First-principles data

formula & symmetry & case & functional & remark & result & expt. \\
\hline
Mn2V2O7 & C2/m & neutral O vacancy (3-fold site), 33-atom cell & PBEsol & - & total spin moment per cell 32 μ_B; largest local magnetic moment (spin contribution) 3.735 μ_B & - \\
orthorhombic bismuth trifluoride & - & (010) surface plane, 7.2 Å thick film & PBE+D3 & - & CBM depth below vacuum 4.12 eV & - \\
ZrCo₂Si₂ & I4/mmm & Nb replacing Zr, site fraction 1/5 & BLYP & - & density of states within about 0.4 eV of the Fermi energy 0.565 states/eV per atom & - \\
NbW2S6 & Cm & sheet, 1 layer & rev-vdW-DF2 & - & work function φ 5.95 eV & - \\
galena (lead sulfide) & Fm-3m & (001) surface plane, 9.0 Å thick film & PBEsol & - & valence band maximum below the vacuum level 4.58 eV & PbS (Fm-3m): ionisation energy 5 eV (photoemission threshold) \\
cadmium germanium nitride & P3m1 & C replacing N (next to 1 Ge), 5.56% C doping & PBEsol & - & density of states within about 0.4 eV of the Fermi energy 0.162 states/eV per atom & - \\
Al₄Se₃S & P3m1 & Ge replacing Al (site 4 of 4), site fraction 1/16 & r2SCAN+D3(BJ)-ATM & doubtful & total spin moment per cell 0.111 μ_B; largest local magnetic moment (spin contribution) 0.005 μ_B & - \\
rock-salt calcium telluride & - & (001) surface plane, 9.4 Å thick film & r2SCAN & - & valence band maximum below the vacuum level 4.83 eV & - \\
AuTlSe2 & I-4m2 & (100) surface, 3.7 Å film & r2SCAN & - & density of states within about 0.2 eV of the Fermi energy 1.037 states/eV per atom & - \\
potassium bismuthate & R-3 & - & PBE & - & heat of formation -1.19 eV/atom & - \\
LaNaOSe & R3m & (11-20) surface plane, 10.0 Å thick film & PBE & - & E_surf 0.39 J/m2 & - \\
Ti₂SiGe & C2/m & - & PET-OMat-S (machine-learned potential) & - & shear modulus (VRH average) 43.76 GPa; VRH-averaged elastic modulus E 117.2 GPa; isotropic Poisson ratio (VRH) 0.339; isotropic aggregate VP 5.839 km s⁻¹; speed of sound (shear waves, polycrystal) 2.883 km s⁻¹; Debye temperature from elastic constants 386.5 K & - \\
MoTaN₂ & P-3m1 & Sn replacing Mo, site fraction 1/9 & PBEsol & - & density of states within about 0.4 eV of the Fermi energy 0.328 states/eV per atom & - \\
Heusler AlAu₂Mn & - & (110) surface plane, 9.0 Å thick film & PW91 & doubtful: it includes the strain energy of another functional's geometry & E_surf 1.16 J/m2 & - \\
Zr₂TiHfSr₄O₁₂ & P4/m & - & LDA & doubtful: it includes the strain energy of another functional's geometry & alloy formation enthalpy from the P4/mcc parent compounds Sr₂HfZrO₆ and Sr₂TiZrO₆ -0.006 meV atom⁻¹ & - \\
GaAl₂As₃ & Imm2 & - & PET-OMat-S (machine-learned potential) & - & volume 23.6 Å³/atom & - \\
CuSnO₂ & P4mm & In replacing Cu, site fraction 1/8 & rVV10 & - & unit cell dimension a 3.885 Å; length of lattice vector c 4.340 Å; average distance from the impurity site to the 4 nearest atoms 2.226 Å; lattice volume change on a per-atom basis 1.259 % & - \\
PtMnAs & F-43m & - & MACE-MPA-0 (machine-learned potential) & - & volume 18.1 Å³/atom & - \\
Ta₂FeMnO₈ & Cm & - & PBE & - & heat of formation -2.26 eV/atom & - \\
Sn₄Ge₂Se₃Te₃ & Pm & Sb replacing Te (site 1 of 3), site fraction 1/6 & PET-OMat-S (machine-learned potential) & - & energy of substitution 0.68 eV & - \\
WO2 & P63/mmc & neutral Cu interstitial, 24-atom cell & rev-vdW-DF2 & - & displacement d_max of the most displaced host atom 0.839 Å & - \\
alpha-cadmium sulfate & - & (100) surface plane, 9.9 Å thick film & PBE & - & average nearest-neighbour interatomic distance 1.620 Å; film thickness (nucleus to nucleus) 8.954 Å; separation of the closest pair of atoms 1.480 Å & - \\
α-quartz germanium dioxide & P3₁21 & - & r2SCAN & - & volume 13.6 Å³/atom & volume 13.53 Å³/atom (diffraction) \\
PdNi₃ & Pmmn & (100) surface plane, 4.2 Å thick film & PBE & - & E_surf 1.58 J/m2 & - \\